Simulation summary

| Formula | Symmetry | Method | Result | expt. |
|---|---|---|---|---|
| WC-type TaC | P-6m2, #187 | r²SCAN | V/N 11.5 Å3/atom | TaC (Fm-3m): volume 11.04 Å³/atom (diffraction) |
| Ge3SSeTe | Cm, #8 | PBE0@PBE | calculated band-gap energy 1.46 eV | - |